DFT results

Compound  Symmetry  Case  Theory  Calculated band gap [eV]  expt.
KF  Fm-3m  (110) surface, 9.4 Å film  HSE06@PBE  6.64  bulk KF (Fm-3m): band gap = 10.8 eV